Simulation summary

crystal; space group; method; result; measured
CoMnSi; #62; DFT (LDA); "electronic DOS in a window of about ±0.4 eV centered on the Fermi energy 0.835 states/eV per atom; spin polarization near E_F -10.60 %; largest atomic spin magnetic moment 2.611 μB"; ordered moment 2.2 μB (for Mn, roughly, in the non-collinear state)
HfZrGe2Se8; I-4; vdW-DF-C09; electronic DOS in a window of about ±0.4 eV centered on the Fermi energy 0.296 states/eV per atom; -